DFT results

LDA gives rock-salt ScN a bulk modulus of 227 GPa. In experiments on ScN (Fm-3m), the bulk modulus is 221 GPa (powder, synchrotron XRD in a diamond anvil cell to 53.9 GPa). r²SCAN+rVV10 predicts that SC16 GaAs [Pa-3] has a bulk modulus of 75 GPa. In experiments on GaAs (F-43m), the bulk modulus is 75.4 GPa (single crystal, 298 K, from single-crystal elastic constants). PBE predicts that trigonal copper indium aluminum oxide Cu2InAlO4 [P-3m1] has a bulk modulus of 144 GPa. PBE predicts that trigonal CSi3 [P3m1] has a bulk modulus of 108 GPa. GFN1-xTB (tight binding) predicts that hcp Pd [P63/mmc] has a bulk modulus of 150 GPa. In the lab, Pd (fcc, Fm-3m) shows a bulk modulus of 181 GPa (298 K). SevenNet-0 (machine-learned potential) gives rhombohedral Al2AsSb [R3m] a bulk modulus of 55 GPa. PET-OMAD-S (machine-learned potential) gives Y2GaSn2Bi [Amm2] a bulk modulus of 61 GPa. r2SCAN gives cubic Ni [Fm-3m] a bulk modulus of 215 GPa. In the lab, it shows a bulk modulus of 186 GPa. PBEsol gives rock-salt GeC [Fm-3m] a bulk modulus of 186 GPa. PBE+D3(BJ) gives cubic AlP a bulk modulus of 87 GPa. In experiments on it, the bulk modulus is 95 GPa. PET-OMat-S+D3(BJ) (machine-learned potential) gives Cd3SeTe2 [P3m1] a bulk modulus of 42 GPa. PBEsol gives LiBr [F-43m] a bulk modulus of 21 GPa. In the lab, LiBr (Fm-3m) shows a bulk modulus of 24.1 GPa (ultrasonic). r²SCAN+rVV10 gives trigonal GeSSe [P3m1] a bulk modulus of 40 GPa. MACE-MPA-0+D3(BJ) (machine-learned potential) predicts that orthorhombic potassium niobium tungsten oxide KNbWO6 [Imma] has a bulk modulus of 101 GPa. MACE-MPA-0 (machine-learned potential) gives half-Heusler LaPtBi [F-43m] a bulk modulus of 79 GPa. PBEsol predicts that tetragonal LiZnPSe4 [I-4] has a bulk modulus of 26 GPa. PET-OMat-S (machine-learned potential) gives Pt2Ni2GeSi3 [Pm] a bulk modulus of 157 GPa. PBE gives cubic TiSiO4 [F-43m] a bulk modulus of 111 GPa. PET-OMat-S (machine-learned potential) predicts that CoVSi4 [R-3m] has a bulk modulus of 142 GPa. PET-OMat-S (machine-learned potential) gives hexagonal intermetallic Pd2Ga [P-62m] a bulk modulus of 143 GPa. PET-OMat-S (machine-learned potential) gives TiNb3N2 [Imm2] a bulk modulus of 190 GPa. MACE-MPA-0+D3(BJ) (machine-learned potential) gives K2Hg2AsSb [P-6m2] a bulk modulus of 27 GPa. MACE-MPA-0 (machine-learned potential) gives tetragonal sodium silver mercury oxide NaAgHgO2 [I4mm] a bulk modulus of 50 GPa. PBE predicts that rhombohedral In3AlP2As2 [R3m] has a bulk modulus of 58 GPa. PBEsol predicts that orthorhombic intermetallic Ti2GaAl [Cmmm] has a bulk modulus of 126 GPa. SevenNet-0 (machine-learned potential) gives GeSi9 [R3m] a bulk modulus of 91 GPa. MACE-MPA-0 (machine-learned potential) predicts that monoclinic cadmium zinc oxide CdZn4O5 [Cm] has a bulk modulus of 117 GPa. PBE predicts that cubic Ba2BiSbO6 [Fm-3m] has a bulk modulus of 119 GPa. CHGNet 0.3.0 (machine-learned potential) gives orthorhombic tin hafnium oxide SnHfO4 [Cmmm] a bulk modulus of 172 GPa. MACE-MPA-0 (machine-learned potential) predicts that tetragonal intermetallic Mn2CoNi [P4/mmm] has a bulk modulus of 161 GPa. LDA predicts that cubic intermetallic TiZn2 [Fd-3m] has a bulk modulus of 150 GPa. PET-OMat-S (machine-learned potential) predicts that Mg3CdN2I2 [Cmm2] has a bulk modulus of 49 GPa.